At the GGA-PBEsol level, Li₃TaNb₂Co₃Al₃ (Imm2, no. 44) (ordered Imm2 structure with 33% unlike-atom pairs) (remark: doubtful) shows a largest atomic spin magnetic moment of 0.032 μ_B.
At the MVS level, Rb₂CrCl₂Br₂ (I4/mmm, no. 139) (antiferromagnetic order between adjacent (110) planes) shows a largest atomic spin magnetic moment of 3.714 μ_B.
At the GGA-PBEsol level, K₂AgMnBr₆ (C2/m, no. 12) (antiferromagnetic order between adjacent (010) planes) shows a largest atomic spin magnetic moment of 3.726 μ_B and a total energy relative to the ferromagnetically initialized calculation of 80.67 meV per Mn atom.
According to r2SCANh, MnSeSN₃Cl₂ (P1̄, no. 2) has a largest atomic spin magnetic moment of 2.724 μ_B.
According to GGA-PBEsol, MgFeC₂O₆ (R3̄, no. 148) has a largest atomic spin magnetic moment of 3.583 μ_B, a polycrystalline shear modulus in the Voigt-Reuss-Hill approximation of 50.57 GPa, a Young's modulus (Voigt–Reuss–Hill average) of 132.9 GPa, a stiffness matrix element C11 of 232.0 GPa, a stiffness matrix element C12 of 109.7 GPa and a stiffness matrix element C13 of 71.37 GPa.
At the HSEsol level, Bi2RuAlO6 (R-3) (+1% biaxial strain in the (0001) plane) shows a largest atomic spin magnetic moment of 0.768 μ_B.
At the HSE06 level, MoSnSe₄ (Imm2, no. 44) shows a largest atomic spin magnetic moment of 1.504 μ_B.
According to HSEsol, Cr2Cu2SbS6 (C2/m) (spins parallel) has a largest atomic spin magnetic moment of 2.666 μ_B.
According to PBE+U, Ba2InMnO5 (Ima2) has a largest atomic spin magnetic moment of 3.940 μ_B.
According to HSE06, copper(II) metavanadate (CuV₂O₆) (P1̄, no. 2) (under uniaxial strain of +1% in the [001] direction) has a largest atomic spin magnetic moment of 0.769 μ_B. Experimentally, unstrained CuV2O6 (triclinic, P-1) has an ordered moment of 0.7 μB (for Cu, 0 K, powder neutron diffraction with NMR extrapolation).
At the HSE12s level, RbCuMnTe2 (I-4m2) (+2.4% uniaxial strain along [001]) shows a largest atomic spin magnetic moment of 4.541 μ_B.
At the HSE06 level, SrCaNi₂O₄ (I4/mmm, no. 139) shows a largest atomic spin magnetic moment of 0.001 μ_B.